At the PBE0@PBE level, hexagonal ordered Sr0.5Ca0.5O in P-6m2 (uniaxially strained by -1% along [1-100]) shows a theoretical band gap of 5.68 eV.

At the HSE06 level, tetragonal Cs2AgGaCl6 in P4/mmm shows a theoretical band gap of 0.00 eV.

According to WC, monoclinic Ta4WZr2C7 in Cm has a theoretical band gap of 0.00 eV.

At the optB88-vdW level, orthorhombic GaB3N2As2 in Pmm2 shows a theoretical band gap of 0.32 eV.

At the r2SCAN+rVV10 level, orthorhombic Te2MoS9 in Cmmm shows a theoretical band gap of 0.00 eV.

According to HSE06@PBE, trigonal LaYSe3 in P3m1 (with the lattice vectors of LaYS3) has a theoretical band gap of 2.11 eV.

At the PBEsol level, orthorhombic Ga3PAs2 in Cmc21 (with the lattice vectors of Al3PAs2) shows a theoretical band gap of 0.79 eV.

At the PBEsol level, Ca2OTe in R-3m shows a theoretical band gap of 0.55 eV.

According to HSE06@PBE, an atomically thin sheet of In6Se5S has a theoretical band gap of 2.46 eV.

At the PBE0@PBE level, an atomically thin sheet of Ga4TeSeS2 shows a theoretical band gap of 2.88 eV.

At the revTPSS level, orthorhombic Ti2TaVSi4 in Pmmm shows a theoretical band gap of 0.00 eV.

Experiment gives unstrained AlN (wurtzite, P63mc) a band gap of 6.2 eV (298 K). At the GW (G0W0 from PBE) level, w-aluminum nitride ((11-20) in-plane biaxial strain of -4.5%) shows a theoretical band gap of 6.03 eV.

As measured, unstrained Ag2Te (P21/c) has a band gap of 0.06 eV. According to r2SCAN, β-Ag2Te in P21/c (-1.5% biaxial strain in the (010) plane) has a theoretical band gap of 0.00 eV.

When unstrained HfN (Fm-3m) is measured, the band gap is 0 eV (a metal, no gap). According to PBEsol, B3 hafnium mononitride ((001) in-plane biaxial strain of +1.2%) has a theoretical band gap of 0.00 eV.

Experiment gives Hf0.5Ti0.5O2 (orthorhombic, Pbcn) an optical gap of 3.42 eV (film, annealed, indirect allowed transition, XPS Hf:Ti 0.38:0.62, optical absorption). At the LAK level, orthorhombic ordered Hf0.5Ti0.5O2 in Pnc2 shows a theoretical band gap of 3.70 eV.

Experiment gives NaTaO3 (phase not stated) a band gap of 4.0 eV (powder, NiO-loaded photocatalyst). According to HSE06, rhombohedral sodium tantalum oxide (NaTaO3) in R3c has a theoretical band gap of 4.15 eV.

At the GFN1-xTB (tight binding) level, WMoS3Se in P3m1 (+0.8% biaxial strain in the (0001) plane) (remark: doubtful: it relaxed to a cell whose proportions differ from the given one's by over 8%) shows a theoretical band gap of 0.56 eV.

In experiments on InAs (wurtzite, P63mc), the band gap is 0.48 eV (nanostructure, 10 K, polarized photocurrent spectroscopy). At the PBE level, 2H-indium(III) arsenide (uniaxial ε_[1-100] = +2%, ε_⊥ = 0) shows a theoretical band gap of 0.00 eV.

At the PBE level, tetragonal Mn3Co in P4/mmm (remark: doubtful) shows a theoretical band gap of 0.00 eV.

At the HSE06 level, trigonal Sc2Ge2Te5 in P-3m1 ((11-20) in-plane biaxial strain of -1%) shows a theoretical band gap of 1.02 eV.

According to GFN1-xTB (tight binding), monoclinic ordered Zr0.25Ti0.75O2 in Cm ((100) in-plane biaxial strain of +2.4%) has a theoretical band gap of 2.05 eV.

In experiments on Si0.5Ge0.5 (alloy, amorphous), the optical gap is 1.45 eV (film, hydrogenated a-Si,Ge:H, about 50 at.% Ge, glow discharge, Tauc plot). At the GW (G0W0 from LDA) level, wurtzite SiGe in P63mc shows a theoretical band gap of 0.83 eV.

According to HSE06@PBE, Pb3S2Se in P-3m1 has a theoretical band gap of 0.59 eV.

According to HSEsol, monoclinic ordered Ge2.5Sn0.5N4 in Pm has a theoretical band gap of 2.63 eV.